DFT results

LuScIn2 (P4/mmm) was studied in optPBE-vdW, where its atomic volume equals 24.0 Å3/atom.

wolframite-type scandium niobate was studied in AK13, where its mean high-frequency relative permittivity equals 5.023 and its n_avg (long-wavelength limit, mean over directions) equals 2.241.

Within LDA, ordered Ga0.5Al0.5N (P3m1) is found to have a calculated bandgap of 3.05 eV.

As measured, InBi (P4/nmm) has a volume of 29.88 Å³/atom (diffraction). InBi (P4/nmm) was studied in HSE06+D3(BJ), where its atomic volume equals 28.2 Å3/atom.

Within GGA-PBEsol, Sr4ZnIn (P4/mmm) (uniaxially strained by +2.4% along [001]) is found to have a lowest optical phonon frequency at Γ (imaginary shown as negative) of 32.99 cm⁻¹.

Experimentally, ZnGeAs2 (I-42d) has a band gap of 1.15 eV. Within HSEsol, chalcopyrite ZnGeAs2 (I-42d) is found to have a calculated bandgap of 1.11 eV.

Within HSE06, VGaF6 (R-3) (+2.25% (0001) biaxial strain) is found to have a lowest optical phonon frequency at Γ (imaginary shown as negative) of 77.13 cm⁻¹.

Ba2CuZnO4 (P4/mmm) was studied in GGA-PBEsol, where its formation energy from the elements equals -1.84 eV atom⁻¹.

Ti2CO (R3m) was studied in r²SCAN (remark: doubtful), where its bulk resistivity at room temperature equals 39.1 μΩ cm.

Experiment gives unstrained MnAlGe (Cu2Sb type, P4/nmm) a saturation moment per atom of 0.567 μB (spontaneous moment). Cu2Sb-type manganese aluminum germanide (P4/nmm) (uniaxial strain ∥ [001]: +2%, transverse dimensions constant) was studied in GGA-PBEsol, where its total magnetic moment per atom equals 0.63 μB/atom.

Within EV93, Ag2SI4 (I4/m) (remark: doubtful) is found to have a direction-averaged hole mass m_h (harmonic mean) of 1.157 m_e.

Within HSE06, Pt2AgGa2 (P-3m1) is found to have a lowest optical phonon frequency at Γ (imaginary shown as negative) of 70.15 cm⁻¹.